Calculated properties

Crystal & Symmetry & System & Functional & Result & experiment \\
\hline
HfNb$_{2}$ZrSi$_{4}$ & No. 47 & 10 GPa & DFT (PBEsol) & cell parameter a 3.626 Å; lattice parameter b 4.483 Å; c 7.546 Å; volumetric mass density 7.687 g/cc; avg. NN distance r$_{NN}$ 2.613 Å; ⟨d⟩ from the Zr site to its 12 NNs 2.814 Å & - \\
Fe$_{2}$Ni & No. 67 & - & DFT (PBEsol) & cell parameter a 2.857 Å; lattice parameter b 3.882 Å; c 11.67 Å; volumetric mass density 8.745 g/cc; avg. NN distance r$_{NN}$ 2.397 Å; d$_{min}$(Ni–any atom) 2.391 Å & - \\
In$_{2}$GaP$_{3}$ & No. 8 & - & DFT-LDA & cell parameter a 6.960 Å; lattice parameter b 12.06 Å; c 6.971 Å; volumetric mass density 4.721 g/cc; avg. NN distance r$_{NN}$ 2.412 Å; lattice angle β of the conventional cell 109.4 deg & - \\
ScCo$_{3}$B$_{2}$ & No. 191 & (11$\bar{2}$0)-plane biaxial strain: -0.75% & DFT (PBE) & cell parameter a 4.877 Å; c 2.935 Å; volumetric mass density 6.642 g/cc; avg. NN distance r$_{NN}$ 2.163 Å; minimum first-shell distance around Co 2.033 Å; maximum first-shell Co–neighbour separation r$_{max}$ 2.039 Å & unstrained ScCo3B2 (P6/mmm): a = 4.864, c = 2.997 Å (diffraction) \\
Sn$_{3}$ZnO$_{4}$ & No. 25 & (001)-plane biaxial strain: +1% & PBE+D3(BJ) & cell parameter a 3.850 Å; lattice parameter b 7.844 Å; c 4.663 Å; volumetric mass density 5.725 g/cc; avg. NN distance r$_{NN}$ 2.129 Å; minimum first-shell distance around O 2.005 Å & - \\
TaWSe$_{4}$ & No. 187 & - & rev-vdW-DF2 & cell parameter a 3.376 Å; c 12.97 Å; volumetric mass density 8.831 g/cc; avg. NN distance r$_{NN}$ 2.575 Å; minimum first-shell distance around Se 2.560 Å; maximum first-shell Se–neighbour separation r$_{max}$ 2.591 Å & W0.50Ta0.50Se2 (alloy, CdCl2 type, R-3m): density 8.999 g/cm³ (powder, X-ray density) \\
Sr$_{2}$InTaO$_{6}$ & No. 12 & (100)-plane biaxial strain: +3% & DFT (PBE) & cell parameter a 9.991 Å; lattice parameter b 5.978 Å; c 6.007 Å; volumetric mass density 6.550 g/cc; avg. NN distance r$_{NN}$ 2.138 Å; minimum first-shell distance around Sr 2.572 Å & - \\
Zr$_{4}$Al$_{3}$C$_{6}$ & No. 194 & 2.5 GPa & r2SCAN meta-GGA & cell parameter a 3.336 Å; c 32.90 Å; volumetric mass density 5.426 g/cc; avg. NN distance r$_{NN}$ 2.161 Å; minimum first-shell distance around C 1.926 Å; maximum first-shell C–neighbour separation r$_{max}$ 2.391 Å & - \\
Mo$_{4}$SSe$_{7}$ & No. 156 & (0001)-plane biaxial strain: +2% & r²SCAN+D3(BJ) & cell parameter a 3.350 Å; c 25.62 Å; volumetric mass density 6.457 g/cc; avg. NN distance r$_{NN}$ 2.521 Å; minimum first-shell distance around Se 2.536 Å; maximum first-shell Se–neighbour separation r$_{max}$ 2.545 Å & - \\
B2 LaZn & - & - & r2SCAN meta-GGA & cell parameter a 3.752 Å; volumetric mass density 6.421 g/cc; avg. NN distance r$_{NN}$ 3.250 Å & a = 3.76 Å (B2) \\
InAlN2 & R3m & - & DFT (PBEsol) & cell parameter a 3.301 Å; c 16.39 Å; volumetric mass density 5.468 g/cc; avg. NN distance r$_{NN}$ 1.951 Å; minimum first-shell distance around N 1.861 Å; maximum first-shell N–neighbour separation r$_{max}$ 2.174 Å & - \\
GaAlSb$_{2}$ & No. 8 & - & DFT (PBEsol) & cell parameter a 16.09 Å; lattice parameter b 4.328 Å; c 10.33 Å; volumetric mass density 4.902 g/cc; avg. NN distance r$_{NN}$ 2.650 Å; lattice angle β of the conventional cell 105.9 deg & - \\